DFT results

| crystal | symmetry | system | method | remark | result | measured |
|---|---|---|---|---|---|---|
| manganese(IV) oxide | Pnnm | - | HSE06 | - | density of states N(E) averaged over approximately E_F ± 0.4 eV 0.000 states/eV per atom; maximum atom-resolved spin moment 2.649 μ_B | MnO2 (P42/mnm): ordered moment = 2.34 μB (for Mn) |
| RuCa2LiO6 | P21/c | neutral Ru on the Li site (Ru_Li), supercell size: 40 atoms | optPBE-vdW | - | density of states N(E) averaged over approximately E_F ± 0.4 eV 0.496 states/eV per atom; spin polarization near E_F 37.45 %; total spin moment per cell 7.774 μ_B; maximum atom-resolved spin moment 1.082 μ_B | - |
| Zn8Au3 | C2/m | - | GGA-PBEsol | - | density of states N(E) averaged over approximately E_F ± 0.4 eV 0.217 states/eV per atom | - |
| Ni5MnP | P4/mmm | - | HSE06 | - | density of states N(E) averaged over approximately E_F ± 0.4 eV 0.277 states/eV per atom; spin polarization near E_F -6.95 %; maximum atom-resolved spin moment 4.102 μ_B | - |
| La2AuCu4Si3 | C222 | Ga substituting for Si (5-fold site), 1 in 9 | r²SCAN | - | density of states N(E) averaged over approximately E_F ± 0.4 eV 0.416 states/eV per atom | - |
| GeSi3C | R3m | Ga substituting for Si (site 3 of 6), 1 in 18 | r²SCAN | - | density of states N(E) averaged over approximately E_F ± 0.4 eV 0.095 states/eV per atom | - |
| Ga4CoRu2Sc | R-3m | Co-site Fe (Fe_Co), 1 in every 4 substituted | HSE06 | - | density of states N(E) averaged over approximately E_F ± 0.4 eV 0.312 states/eV per atom | - |
| AuPd7 | Fm-3m | Pd-site Pt (Pt_Pd) (next to 2 Au and 10 Pd), 1 in every 28 substituted | r²SCAN | - | density of states N(E) averaged over approximately E_F ± 0.4 eV 1.468 states/eV per atom | - |
| Ca4MgGa3 | P4/mmm | Ge substituting for Ga (site 1 of 3), 1 in 12 | r²SCAN | - | density of states N(E) averaged over approximately E_F ± 0.4 eV 0.428 states/eV per atom | - |
| Ca4HfNb3N8 | R-3m | neutral N vacancy (next to 3 Ca and 3 Nb), 32-atom cell | optB88-vdW | - | density of states N(E) averaged over approximately E_F ± 0.4 eV 0.325 states/eV per atom | - |
| Hf2C | Fd-3m | Hf-site Zr (Zr_Hf), 1 in every 32 substituted | GGA-PBEsol | - | density of states N(E) averaged over approximately E_F ± 0.4 eV 0.376 states/eV per atom | - |
| Cu3CoY4 | Pmm2 | - | vdW-DF3-opt1 | - | density of states N(E) averaged over approximately E_F ± 0.4 eV 0.847 states/eV per atom | - |
| Nb2B3 | Cmcm | Zr substituting for Nb (7-fold site), 12.5% Zr | vdW-DF2 | - | density of states N(E) averaged over approximately E_F ± 0.4 eV 0.292 states/eV per atom | - |
| HgLi2HF6 | C2/m | - | r²SCAN | - | density of states N(E) averaged over approximately E_F ± 0.4 eV 0.227 states/eV per atom | - |
| Ru3Sn2S2 | R-3m | neutral Sn vacancy (6-fold site), 28-atom cell | optB88-vdW | - | density of states N(E) averaged over approximately E_F ± 0.4 eV 1.087 states/eV per atom | - |
| 2H-niobium(IV) sulfide | - | Nb-site Y (Y_Nb), 1 in every 8 substituted | r2SCAN+D3(BJ) | doubtful: the cells may differ in a second way, such as a distortion that only some of them made, so their differences needn't come from the stated change | density of states N(E) averaged over approximately E_F ± 0.4 eV 0.513 states/eV per atom | - |
| Al2Zr5HfN2 | Amm2 | - | HSE06 | - | density of states N(E) averaged over approximately E_F ± 0.4 eV 0.405 states/eV per atom; Hf3AlN–Zr3AlN mixing energy (Cmcm endmembers as reference) -0.293 meV atom⁻¹ | - |
| AlGa4Co | I4/mcm | neutral Al on the Ga site (Al_Ga), supercell size: 24 atoms | r²SCAN | - | density of states N(E) averaged over approximately E_F ± 0.4 eV 0.363 states/eV per atom | - |
| V6AlSn | Pm-3 | Cd substituting for Al, 1 in 4 | rMS-RPBEl | - | density of states N(E) averaged over approximately E_F ± 0.4 eV 1.306 states/eV per atom | - |
| Ti2Si | P31m | neutral H at an interstitial site (H_i), supercell size: 27 atoms | r2SCAN-L | - | density of states N(E) averaged over approximately E_F ± 0.4 eV 0.625 states/eV per atom | - |
| Ti4N3 | Cmmm | neutral interstitial Ti (Ti_i), supercell size: 28 atoms | rev-vdW-DF2 | - | density of states N(E) averaged over approximately E_F ± 0.4 eV 0.502 states/eV per atom | - |
| D019 Co3W | - | Co-site Ga (Ga_Co), Ga doping level: 8.33% | r²SCAN | doubtful: the cell isn't fully relaxed | density of states N(E) averaged over approximately E_F ± 0.4 eV 0.676 states/eV per atom; spin polarization near E_F 9.25 %; total spin moment per cell 4.765 μ_B; maximum atom-resolved spin moment 1.078 μ_B | - |
| ordered Cu4Sn0.5Ge0.5 | P422 | - | WC | - | density of states N(E) averaged over approximately E_F ± 0.4 eV 0.308 states/eV per atom | - |
| SrAgAl6 | P4/mmm | - | mBEEF | - | density of states N(E) averaged over approximately E_F ± 0.4 eV 0.261 states/eV per atom | - |